DFT results

- tetragonal SiS2 (I-42d): HSE06 cell parameter a 5.593 Å, c 8.669 Å, ρ 2.258 g/cc, average distance from each atom to its closest neighbor 2.136 Å, minimum first-shell distance around S 2.136 Å, longest S bond length in the first coordination shell 2.136 Å; vs experiment: a = 5.42, c = 8.718 Å (diffraction); SiS2 (Ibam): density 2020 kg/m³, or 2.02 g/cm³ (298 K)
- LiCd2GaTe4 (I-42m): HSE06 cell parameter a 6.474 Å, c 12.49 Å, ρ 5.152 g/cc, average distance from each atom to its closest neighbor 2.704 Å
- La4CuPdSn8 (Cm): r2SCAN cell parameter a 9.068 Å, b-axis lattice constant 9.005 Å, c 9.587 Å, ρ 7.315 g/cc, average distance from each atom to its closest neighbor 2.868 Å, cell angle beta (conventional cell) 103.7 °
- ordered Sn2.5Si0.5C2 (Cm), at 16 GPa: r2SCAN cell parameter a 10.14 Å, b-axis lattice constant 3.341 Å, c 9.430 Å, ρ 7.363 g/cc, average distance from each atom to its closest neighbor 1.988 Å, minimum first-shell distance around Si 2.691 Å